Computed values

LaPO4 [I41/a] by HSE06 => calculated band gap E_g 6.88 eV [experiment: LaPO4 (P21/c): optical gap = 8.0 eV (host exciton creation energy near 10 K)]
NiO(OH) [P21] by r2SCAN+U => volume per atom 8.3 A^3/atom
LiHo(CN2)2 [#58] by r2SCAN+rVV10 => mass per unit volume 4.16 g cm⁻³
Cs3MnI5 [#140] by r2SCAN+U+rVV10 => calculated minimum vertical gap between the valence and conduction bands 3.51 eV
wolframite-type magnesium molybdate [#13] by r²SCAN => ΔH_f -2.49 eV per atom [experiment: MgMoO4 (C2/m): formation enthalpy = -1400 kJ/mol (298 K, Kubaschewski's thermochemical tables)]
MgSO3·5H2O [#1], ISPIN = 1 by r2SCAN+rVV10 => mass per unit volume 1.95 g cm⁻³, atomization energy per atom 3.86 eV per atom
HoPdSb [#186] by PBE => ΔH_f -1.06 eV per atom
RaBiO2I [#63] by r2SCANh => ΔH_f -1.96 eV per atom
Cs2NaAcI6 [P21/c] by r2SCAN+rVV10 => volume per atom 45.7 A^3/atom
Fe15Ni [#166] by r²SCAN => net magnetic moment μ 2.53 μB per atom
SrCuF4 [#140] by PBE => calculated minimum vertical gap between the valence and conduction bands 1.54 eV
palladous chloride [#14] by r2SCAN+rVV10 => mass per unit volume 4.45 g cm⁻³, E_hull (compound itself excluded from the hull) 71 meV/atom, atomization energy per atom 3.00 eV per atom [experiment: PdCl2 (orthorhombic, Pnnm): density = 4 g/cm³ (291 K); PdCl2 (phase not stated): cohesive energy = 2.83 eV per atom (heats of formation)]
Fe3CrO6 [#146], transition: Curie by r²SCAN => magnetic energy difference E_disordered − E_ordered 120 meV per spin, retention of local moment size upon spin disordering 102 %, change in pressure from ordered to disordered local moments 2.2 GPa
K2Dy4Cu4S9 [#12] by PBE (remark: 4f moments left out) => net magnetic moment μ 0.00 μB per atom
orthorhombic Fe3B [Pnma] by PBE => net magnetic moment μ 1.51 μB per atom
MnRhAs [#189] by r²SCAN => mass per unit volume 8.58 g cm⁻³, atomization energy per atom 4.36 eV per atom, DOS at the Fermi level 0.54 per eV per atom
hafnium oxysulfide [#198] by PBE => modulus of rigidity 58 GPa, modulus of elasticity 152 GPa
MoAl4 [#5] by r²SCAN => volume per atom 15.2 A^3/atom
Li6AsF3 [#63] by r²SCAN => mass per unit volume 2.69 g cm⁻³, atomization energy per atom 3.66 eV per atom
Ca3Mn2Si3O12 [#88] by r2SCAN+U => bulk modulus B 149 GPa
Cs2InH3 [#186] by r²SCAN => ΔH_f -0.25 eV per atom
MnRuBr6 [#146] by r2SCAN+U+rVV10 => mass per unit volume 4.81 g cm⁻³, E_hull (compound itself excluded from the hull) -7 meV/atom, DOS at the Fermi level 0.24 per eV per atom
Ca2BN2(N3) [#166] by HSE06 => ΔH_f -0.71 eV per atom
yttrium monochloride [#166] by PBE => mass per unit volume 3.31 g cm⁻³, E_hull (compound itself excluded from the hull) 48 meV/atom, atomization energy per atom 4.35 eV per atom, DOS at the Fermi level 0.83 per eV per atom
Li2SiTeO6 [#146] by evGW0 => calculated band gap E_g 7.15 eV
Ir3TeBr7 [#160] by r2SCAN+rVV10 => mass per unit volume 7.21 g cm⁻³, E_hull (compound itself excluded from the hull) 30 meV/atom, atomization energy per atom 3.59 eV per atom
La2MgAl2 [#127] by r²SCAN => ΔH_f -0.32 eV per atom
MgMnSe2 [#17] by r²SCAN => maximum local magnetic moment 4.39 μB, saturation magnetization 0.00 T, magnetic energy difference ΔE = E_other − E_FM (lowest-energy other order) -89 meV per magnetic atom
MgOs2Si2 [#139] by PBE => mass per unit volume 9.47 g cm⁻³, E_hull (compound itself excluded from the hull) 35 meV/atom, atomization energy per atom 5.77 eV per atom, DOS at the Fermi level 0.29 per eV per atom
CoIBr [#24] by r²SCAN => maximum local magnetic moment 2.43 μB, saturation magnetization 0.00 T, magnetic energy difference ΔE = E_other − E_FM (lowest-energy other order) -43 meV per magnetic atom
TaNi3Ga2 [#164] by r²SCAN => modulus of rigidity 52 GPa, modulus of elasticity 143 GPa
LuBi2O4I [#123] by HSE06 => net magnetic moment μ 0.00 μB per atom